Computed values

TaNbCo4 in F-43m, Ni substituting for Co, 1 in 16; DFT-PBEsol; lattice parameter along the a axis: 6.640 angstrom; average of the 6 shortest interatomic distances from the doping site: 2.355 angstrom; relative change in mean atomic volume: 0.129 %
S-phase MgCuAl2, (001)-oriented surface, 7.1 Å slab; PW91; WF: 3.96 eV
TaGe2 in P6222; MS2; calculated energy gap: 0.00 eV; vs expt.: band gap = 0 eV (C40, a metal, no gap)
GaAl11 in Amm2, neutral Ga-on-Al antisite (site 8 of 8), 36-atom cell; DFT (LDA); density of states within about 0.4 eV of the Fermi energy: 0.381 states/eV per atom
HfSnS2Se2, atomically thin sheet; DFT-PBE; lattice parameter along the a axis: 3.724 angstrom; b: 6.605 angstrom; avg. NN distance r_NN: 2.590 angstrom; vertical height h between the lowest and highest atoms: 3.085 angstrom; average distance from S to its 3 nearest neighbors: 2.602 angstrom
cubic diamond (C); PBE+D3(BJ); calculated energy gap: 4.29 eV; vs expt.: band gap = 5.47 eV (diamond, undoped)
trigonal In2AlP2As in P3m1, (11-20)-oriented surface, 4.2 Å slab; DFT-PBE; surface energy σ: 0.45 J m-2
Al2PAs in P3m1, (11-20) surface, 5.9 Å film; PBE+D3(BJ); conduction band minimum below the vacuum level: 4.46 eV
tetragonal SnGeS4 in I41/a, atomically thin sheet, 3L; DFT (LDA) (remark: doubtful); hole conductivity effective mass (directional harmonic mean): 0.811 m_0
Ga3NPAs in P3m1, (11-20) surface, 7.5 Å film; DFT-PBE; ionization energy: 5.27 eV
rock-salt ZrN in Fm-3m; r2SCAN+rVV10; calculated energy gap: 0.00 eV; vs expt.: band gap = 0 eV (NaCl type, a metal, no gap)
β-Mg2P2O7 in C2/m, neutral missing O atom (site 2 of 3), 33-atom supercell, elemental reference states; PW91 (remark: doubtful: it includes the strain energy of another functional's geometry); formation energy E_f: 3.39 eV
KTlAg6Se4 in Cm; DFT-r2SCAN; average volume per atom: 24.1 Å³/atom
monoclinic W3S4Se2 in Cm, atomically thin sheet, 1-layer; optB88-vdW (remark: doubtful); conduction band minimum below the vacuum level: 3.68 eV
trigonal Cu5ZnS4Te2 in P3m1, Bi-on-Te substitution (5-fold site), 1-in-6 replacement; PET-MAD-S 1.6 (machine-learned potential); substitution energy: 0.59 eV
tetragonal hafnium zirconium oxide Hf3ZrO8 in P-42m, Ti-on-Hf substitution (site 2 of 2), 1-in-6 replacement; DFT-PBEsol; lattice parameter along the a axis: 5.041 angstrom; c-axis length: 5.058 angstrom; average of the 4 shortest interatomic distances from the doping site: 1.880 angstrom; relative change in mean atomic volume: -1.435 %
rock-salt BaO in Fm-3m, (001)-oriented surface, 11.2 Å slab; DFT-PBE; calculated minimum direct band gap: 2.147 eV; vs expt.: bulk BaO (NaCl type, Fm-3m): smallest direct gap = 3.98 eV (single crystal, 2 K, direct gap at X point)
orthorhombic NaO4Cl in Cmcm, (001)-oriented surface, 7.1 Å slab; DFT-PBEsol; surface energy σ: 0.10 J m-2
orthorhombic HInO2 in Pmn21, (100)-oriented surface, 9.8 Å slab; PBE0@PBE; calculated energy gap: 4.29 eV; vs expt.: HInO2 (Pmn21): optical gap = 3.7 eV (at an unstated temperature, by diffuse reflectance, on a powder)
Ag2CuSn in Pmn21, (100) surface, 6.9 Å film; DFT-PBEsol; avg. NN distance r_NN: 2.787 angstrom; height difference between the highest and lowest nuclei in the film: 4.946 angstrom; shortest interatomic distance d_min: 2.731 angstrom
C15b Laves phase CaMgNi4, Au-on-Ni substitution, 1-in-16 replacement; revTPSS (remark: doubtful: it includes the strain energy of another functional's geometry); substitution energy: -0.56 eV
trigonal InGaAsSb in P3m1, neutral missing Ga atom (next to 4 As), 32-atom supercell, elemental reference states; PBE+D3(BJ) (remark: doubtful: it includes the strain energy of another functional's geometry); formation energy E_f: 2.76 eV
CdI2-type NiO2, atomically thin sheet, 2L; PBE+D3(BJ) (remark: doubtful); hole conductivity effective mass (directional harmonic mean): 3.154 m_0
Ni3Sn in P63/mmc, neutral Sn vacancy, 24-atom cell; DFT-PBEsol; avg. 1NN radial relaxation around the defect (+ outward, − inward): -0.060 angstrom; maximum host-atom displacement: 0.065 angstrom